DFT results

compound, symmetry, case, experiment, functional, remark, top zone-centre optical mode [1/cm]
scandium aluminum oxide ScAlO3, -, atomically thin sheet, -, PBEsol, without LO-TO splitting, 800
ordered Mg0.5Zn0.5O, P3m1, at a pressure of 8 GPa, -, PBEsol, without LO-TO splitting, 591
HfZrTi2O8, Cmm2, +0.5% uniaxial strain along [100], -, PBEsol, without LO-TO splitting, 783
HfZr2CN2, P3m1, -, -, PET-OMat-S (machine-learned potential), without LO-TO splitting, 580
beta-BaCu2S2, -, -, -, r2SCAN, without LO-TO splitting, 297
ordered Hf0.5Ti0.5O2, I-4m2, "+1.5% equibiaxial strain in (001), other strain components zero", -, PET-MAD-S 1.6 (machine-learned potential), without LO-TO splitting, 632
wurtzite InSb, P63mc, -, "InSb (zincblende, F-43m): highest zone-centre phonon 179.6 cm⁻¹ (300 K, polarized micro-Raman)", PET-MAD-S 1.6+D3(BJ) (machine-learned potential), without LO-TO splitting, 179
beta-CuCl, -, under uniaxial strain of -1% in the [1-100] direction, "unstrained CuCl (F-43m): highest zone-centre phonon 173 cm⁻¹ (single crystal, 80 K, Raman)", PBE, without LO-TO splitting, 248
calcium platinum phosphide CaPt2P2, I4/mmm, -, -, PET-OMat-S (machine-learned potential), without LO-TO splitting, 326
rock-salt ZrN, -, -, -, PW91, without LO-TO splitting, 477
Ru-Ni-Cu-Al compound RuNiCuAl3, Amm2, -, -, PET-OMat-S (machine-learned potential), without LO-TO splitting, 365
cesium tin iodide Cs2SnI6, Fm-3m, "-3% equibiaxial strain in (001), other strain components zero", -, WC, without LO-TO splitting, 173
Na2MgCd, P63/mmc, +1.5% uniaxial strain along [1-100], -, PBE, without LO-TO splitting, 195
GaAl3P2Sb2, P-4m2, -, -, SevenNet-l3i5 (machine-learned potential), without LO-TO splitting, 370
sodium tantalum niobium oxide Na2TaNbO6, P4/m, -, -, PBE, without LO-TO splitting, 867
zinc oxide ZnO, F-43m, shear strain of +1.8% between the [001] and [110] directions, "ZnO (P63mc): highest zone-centre phonon 552 cm⁻¹ (the silent B1 mode, at 10 K, by inelastic neutron scattering, on a single crystal)", PBE+D4+U, without LO-TO splitting, 396